Ca4MgS5 (space group Immm) by r2SCAN meta-GGA => calculated maximum bandgap in the neighbourhood of the Fermi energy 2.930 eV, calculated energy gap between occupied and unoccupied states 2.930 eV
Cd<sub>5</sub>HgS<sub>3</sub>Se<sub>3</sub> (space group P3m1, trigonal), neutral missing Se atom (v<sub>Se</sub>) (next to 3 Cd and 1 Hg), 48-atom cell by HSE06 hybrid DFT => calculated maximum bandgap in the neighbourhood of the Fermi energy 1.236 eV, calculated energy gap between occupied and unoccupied states 1.236 eV
wolframite-type magnesium wolframate, W-site Cd (Cd<sub>W</sub>), 1 in 4 by HSE06 hybrid DFT => calculated maximum bandgap in the neighbourhood of the Fermi energy 1.923 eV, calculated energy gap between occupied and unoccupied states 1.001 eV, net spin magnetisation per cell 4 μB, maximum local spin moment 0.922 μB; vs experimental value: undoped MgWO4 (wolframite, P2/c): band gap = 4.06 eV (direct, optical absorption)
Al<sub>2</sub>As<sub>5</sub>Ga<sub>4</sub>P (space group R3, rhombohedral) by r2SCAN meta-GGA => calculated maximum bandgap in the neighbourhood of the Fermi energy 1.289 eV, calculated energy gap between occupied and unoccupied states 1.289 eV
Mg2C3 (space group Pnnm), Li substituting for Mg, 1 in 16 by HSE06 hybrid DFT => calculated maximum bandgap in the neighbourhood of the Fermi energy 2.060 eV, calculated energy gap between occupied and unoccupied states 0.000 eV
lanthanum zirconium oxide pyrochlore, Zr-site Ti (Ti<sub>Zr</sub>), 1 in 8 by HISS => calculated maximum bandgap in the neighbourhood of the Fermi energy 6.082 eV, calculated energy gap between occupied and unoccupied states 6.082 eV
ordered In<sub>0.75</sub>Ga<sub>0.25</sub>As (space group P-4m2, tetragonal), neutral antisite In on the Ga sublattice (In<sub>Ga</sub>), 32-atom cell by r2SCAN0 => calculated maximum bandgap in the neighbourhood of the Fermi energy 1.322 eV, calculated energy gap between occupied and unoccupied states 1.322 eV; vs experimental value: undoped In0.75Ga0.25As (alloy, F-43m): band gap = 0.57 eV (13 K, photoluminescence)
SrO<sub>2</sub> (strontium dioxide) (space group Cmcm, orthorhombic), Sr-site Ba (Ba<sub>Sr</sub>), 12.5% Ba by HSE06 hybrid DFT => calculated maximum bandgap in the neighbourhood of the Fermi energy 4.399 eV, calculated energy gap between occupied and unoccupied states 4.399 eV
antifluorite magnesium methanide by DD-r2SCANH => calculated maximum bandgap in the neighbourhood of the Fermi energy 1.714 eV, calculated energy gap between occupied and unoccupied states 1.714 eV
HfGeO4 (space group I41/a), Te substituting for Hf, 1 in 4 by GAM => calculated maximum bandgap in the neighbourhood of the Fermi energy 3.588 eV, calculated energy gap between occupied and unoccupied states 3.588 eV
ordered Rb<sub>0.5</sub>Li<sub>0.5</sub>AgBr<sub>2</sub> (space group I222, orthorhombic), neutral antisite Ag on the Rb sublattice (Ag<sub>Rb</sub>), 32-atom cell by DFT-LDA => calculated maximum bandgap in the neighbourhood of the Fermi energy 1.457 eV, calculated energy gap between occupied and unoccupied states 1.457 eV
HfSSe (space group P1, triclinic), Se-site P (P<sub>Se</sub>) (site 1 of 5), 1 in 10 by rVV10 => calculated maximum bandgap in the neighbourhood of the Fermi energy 0.506 eV, calculated energy gap between occupied and unoccupied states 0.000 eV
Ni2V2O7 (space group C2/m) by HSE06 hybrid DFT => calculated maximum bandgap in the neighbourhood of the Fermi energy 3.232 eV, calculated energy gap between occupied and unoccupied states 3.232 eV, maximum local spin moment 1.757 μB
ClSbSe, Se-site I (I<sub>Se</sub>) in a sheet, 1 in 10 by HSE06 hybrid DFT => calculated maximum bandgap in the neighbourhood of the Fermi energy 1.677 eV, calculated energy gap between occupied and unoccupied states 0.000 eV
Pb<sub>4</sub>Se<sub>5</sub>Sn (space group C2/m, monoclinic), neutral antisite Sn on the Pb sublattice (Sn<sub>Pb</sub>) (site 2 of 2), 30-atom cell by HSE06 hybrid DFT => calculated maximum bandgap in the neighbourhood of the Fermi energy 0.485 eV, calculated energy gap between occupied and unoccupied states 0.485 eV
Cu2GeSeTe2 (space group Cm), Mg substituting for Cu, 1 in 12 by HSE06 hybrid DFT => calculated maximum bandgap in the neighbourhood of the Fermi energy 0.217 eV, calculated energy gap between occupied and unoccupied states 0.000 eV
FH<sub>3</sub>K<sub>4</sub> (space group I4/mmm, tetragonal) by PBEsol+D3(BJ) => calculated maximum bandgap in the neighbourhood of the Fermi energy 3.518 eV, calculated energy gap between occupied and unoccupied states 3.518 eV
CuSeSrTe<sub>2</sub>Y (space group Cmcm, orthorhombic), Te-site Bi (Bi<sub>Te</sub>), 1 in 12 by HSE06 hybrid DFT (remark: doubtful: the run may have ended in a false, metastable or unconverged electronic or spin state) => calculated maximum bandgap in the neighbourhood of the Fermi energy 0.777 eV, calculated energy gap between occupied and unoccupied states 0.000 eV
CaSn2S4 (space group Ama2), neutral S vacancy (2-fold site), 28-atom cell by GGA-PBEsol => calculated maximum bandgap in the neighbourhood of the Fermi energy 1.028 eV, calculated energy gap between occupied and unoccupied states 1.028 eV
melilite-type distrontium magnesium disilicate, Sr-site Lu (Lu<sub>Sr</sub>), 1 in 8 by GGA-PBEsol => calculated maximum bandgap in the neighbourhood of the Fermi energy 4.363 eV, calculated energy gap between occupied and unoccupied states 0.000 eV; vs experimental value: undoped Sr2MgSi2O7 (P-421m): optical gap = 7.29 eV (powder, 10 K, host exciton peak in synchrotron VUV excitation spectrum)
gamma-tellurium(IV) oxide (space group P2<sub>1</sub>2<sub>1</sub>2<sub>1</sub>, orthorhombic) by HLE16 => calculated maximum bandgap in the neighbourhood of the Fermi energy 3.648 eV, calculated energy gap between occupied and unoccupied states 3.648 eV; vs experimental value: TeO2 (α, P41212): optical gap = 3.75 eV
Cu<sub>2</sub>MgS<sub>3</sub>SeSi (space group Cm, monoclinic), S-site O (O<sub>S</sub>) (site 1 of 2), 1 in 15 by HSEsol => calculated maximum bandgap in the neighbourhood of the Fermi energy 2.711 eV, calculated energy gap between occupied and unoccupied states 2.711 eV
delafossite silver aluminium oxide (space group R-3m, rhombohedral), Al-site Hg (Hg<sub>Al</sub>), 1 in 7 by ωB97X => calculated maximum bandgap in the neighbourhood of the Fermi energy 3.677 eV, calculated energy gap between occupied and unoccupied states 0.000 eV, net spin magnetisation per cell 0.999 μB, maximum local spin moment 0.149 μB; vs experimental value: undoped AgAlO2 (3-layer polytype, R-3m): band gap = 3.2 eV (powder, diffuse reflectance)
InAl3P2As2 (space group R3m), Se substituting for P (next to 1 Al and 3 In), 1 in 8 by HSE06 hybrid DFT => calculated maximum bandgap in the neighbourhood of the Fermi energy 1.917 eV, calculated energy gap between occupied and unoccupied states 0.000 eV
Br<sub>4</sub>HgLi<sub>2</sub> (space group P-42m, tetragonal) by LAK => calculated maximum bandgap in the neighbourhood of the Fermi energy 2.756 eV, calculated energy gap between occupied and unoccupied states 2.756 eV
Ba3CaTe4 (space group Cmmm), Cl substituting for Te (next to 5 Ba and 1 Ca), 1 in 16 by HSE06 hybrid DFT => calculated maximum bandgap in the neighbourhood of the Fermi energy 2.276 eV, calculated energy gap between occupied and unoccupied states 0.000 eV
ordered Sr<sub>0.5</sub>Ca<sub>0.5</sub>MoO<sub>4</sub> (space group I-4m2, tetragonal), neutral missing Mo atom (v<sub>Mo</sub>) (site 2 of 2), 36-atom cell by HSE06 hybrid DFT => calculated maximum bandgap in the neighbourhood of the Fermi energy 2.973 eV, calculated energy gap between occupied and unoccupied states 2.973 eV, net spin magnetisation per cell 6 μB, maximum local spin moment 1.419 μB
As<sub>3</sub>Cd<sub>6</sub>P<sub>9</sub>Si<sub>5</sub>Sn (space group P1, triclinic), close pair by HISS => calculated maximum bandgap in the neighbourhood of the Fermi energy 2.166 eV, calculated energy gap between occupied and unoccupied states 2.166 eV
NaCu2H2Se2O10 (space group C2/m), neutral O vacancy (site 2 of 4), 34-atom cell by HSE06 hybrid DFT (remark: doubtful) => calculated maximum bandgap in the neighbourhood of the Fermi energy 1.267 eV
AlO<sub>6</sub>RuSr<sub>2</sub> (space group Fm-3m, cubic), Sr-site La (La<sub>Sr</sub>), 1 in 8 by HSE06 hybrid DFT (remark: not the ground state) => calculated maximum bandgap in the neighbourhood of the Fermi energy 1.490 eV, calculated energy gap between occupied and unoccupied states 0.000 eV, net spin magnetisation per cell 11 μB, maximum local spin moment 1.897 μB
CoCrCu<sub>2</sub>O<sub>4</sub> (space group C2/m, monoclinic) by HSE06 hybrid DFT => calculated maximum bandgap in the neighbourhood of the Fermi energy 2.623 eV, calculated energy gap between occupied and unoccupied states 2.623 eV, maximum local spin moment 2.827 μB
Cd<sub>2</sub>HgMg<sub>3</sub>Te<sub>6</sub> (space group Cm, monoclinic) by LC-ωPBE => calculated maximum bandgap in the neighbourhood of the Fermi energy 6.415 eV, calculated energy gap between occupied and unoccupied states 6.415 eV